Calculated properties

* ilmenite-type zinc metasilicate, +1.5% uniaxial strain along [1-100], other dimensions held: r²SCAN calculated E_g (direct) 4.334 eV
* lead hafnate [R3m], +2% biaxial strain in the (0001) plane: WC calculated E_g (direct) 2.883 eV; vs experimental value: unstrained PbHfO3 (perovskite, Pbam): band gap 3.4 eV (optical measurement)
* InGaO3 [P6_3/mmc]: HSE06+D3(BJ) calculated E_g (direct) 3.127 eV; vs experimental value: InGaO3 (β-Ga2O3 type, C2/m): band gap 3.3 eV (approximate)
* ordered WS0.75SeTe0.25 [P3m1]: HSE06@PBE calculated E_g (direct) 1.154 eV